First-principles data

crystal  symmetry  case  experiment  functional  remark  average volume per atom [A^3/atom]
CaTeSe2  P4mm  -  -  BEEF-vdW  -  29
PdNb2Se6  C2/m  -  -  rev-vdW-DF2  -  22
MgCrMn2B4  Pmmm  -  -  r²SCAN  -  9
In5N4P  I-4m2  -  -  PBEsol  -  17
MoAu5  Cmmm  -  -  HSE06  not the ground state  18
NaAgGaAlO4  I-4  I-4-type order, 33% pairs of dissimilar atoms  -  r²SCAN  -  13
tetragonal TiIr  -  -0.8% [110] uniaxial strain  unstrained TiIr (P4/mmm): volume 15.21 Å³/atom (diffraction)  LDA  -  14
WFe2Ni  P4/mmm  ε_biax = -0.8% in the (001) plane  -  r²SCAN  -  12
La2Y3ScSe9  P3m1  -  -  r²SCAN  -  27
PtAgRu6  P4/mmm  -  -  PBEsol  -  14
CaGe4O9  C2  -  -  rigid-ion Morse (force field)  -  13
Ga2AlB2As5  R3m  -  -  r²SCAN  -  19